DFT results

| Formula | Symmetry | System | Functional | Remark | Result | observed |
|---|---|---|---|---|---|---|
| L12 Fe$_3$Ge | - | lattice parameters set to Fe$_3$Si values | GGA-PBE | - | density of states within about 0.2 eV of the Fermi level 0.678 states/eV per atom; mean Fermi velocity 2.719 10⁵ m/s; spin polarisation near the Fermi level -55.57 %; largest spin moment on one atom 2.166 μB | unstrained Fe3Ge (Pm-3m): ordered moment = 2.2 μB (for Fe, magnetization and Mossbauer spectroscopy) |
| orthorhombic SnO | Cmc2$_1$ | - | PBE+D3(BJ) | - | calculated band gap 1.17 eV | SnO (P4/nmm): band gap = 0.7 eV (indirect, approximate) |
| Ba2FeNbO6 | P4/mmm | - | GGA-PBEsol | not the ground state | bulk modulus 139 GPa | - |
| monoclinic PNiSe$_3$ | C2/m | under an applied pressure of 4.5 GPa | DFT-LDA | - | volume 17.8 Å³/atom | - |
| cubic ordered Ge$_{0.5}$Si$_{0.5}$O$_2$ | F$\bar{4}$3m | - | r²SCAN | - | calculated smallest direct gap 4.848 eV | - |
| orthorhombic ordered LaAl$_{1.5}$In$_{0.5}$ | Pmm2 | under biaxial strain of +1% in the (001) plane | GGA-PBEsol | - | longest distance from In to its first shell of neighbours 2.757 Å; strain normal to the (001) plane -0.498 % | - |
| monoclinic ordered SbAl$_{0.5}$Ga$_{0.5}$N$_2$ | Pm | - | SevenNet-l3i5 (machine-learned potential) | - | shear modulus (Hill average) 35.19 GPa; Young's modulus (Hill average) 91.25 GPa; Poisson's ratio (Hill average) 0.297; longitudinal speed of sound in a polycrystal 4.710 km/s; transverse speed of sound in a polycrystal 2.533 km/s; elastic Debye temperature 341.4 K | - |
| trigonal Pb$_3$HfTi$_2$O$_9$ | P$\bar{3}$m1 | - | GGA-PBE | - | formation energy -2.37 eV/atom | - |